First-principles data

Formula	Symmetry	Case	experiment	Method	Volume [Å³/atom]
Si2As2Te	Cc	-	-	r²SCAN	25.1
CuSeS	P213	-	-	GGA-PBE	18.0
NdRu3B2	P6/mmm	-	volume 13.32 Å³/atom (diffraction)	r²SCAN	13.4
LiMgIrSn	F-43m	-	-	r²SCAN	16.2
LuPd2Al	Pnma	-	-	r²SCAN	17.7
c-Zr3N4	I-43d	-	volume 10.94 Å³/atom (diffraction)	GGA-PBE	11.1
NiCrVO5	C2/c	-	-	r²SCAN+U	11.7
Pd2S3Cl	C2/m	-	-	r²SCAN+rVV10	19.7
Ba3FeO4	R-3c	-	-	r²SCAN+U	18.8
Cd3Sb5O14	R-3m	-	-	r²SCAN	12.9
Cs3Pd2Pb10	Amm2	-	-	r²SCAN+rVV10	43.9
tavorite-type Fe(SO4)F	C2/c	-	-	r²SCAN+U+rVV10	12.1
Mg6SiSb2Te	P21	-	-	GGA-PBE	28.4
KBaFeRhO6	F-43m	-	-	r²SCAN+U	12.5
TiBi2	Fddd	-	-	r²SCAN	24.3
TlBi2O6	P42/mnm	-	-	r²SCAN	14.6
brownmillerite (Ca2FeAlO5)	-	-	-	r²SCAN+U	12.0
HfVAl	Cm	-	-	r²SCAN	17.2
MgAuGa	F-43m	-	MgAuGa (P-62m): volume 17.62 Å³/atom (296 K, diffraction)	r²SCAN	19.8
Sr2BiOsO6	C2/m	-	-	r²SCAN	14.4
NbSI	F-43m	-	-	r²SCAN+rVV10	25.6
Y2CH2	P-3m1	-	volume 13.88 Å³/atom (diffraction)	GGA-PBE	14.0
AlVO4	F-43m	spin-unpolarized	-	r²SCAN+U	20.9
SrMnO4	Pnma	-	-	r²SCAN	14.9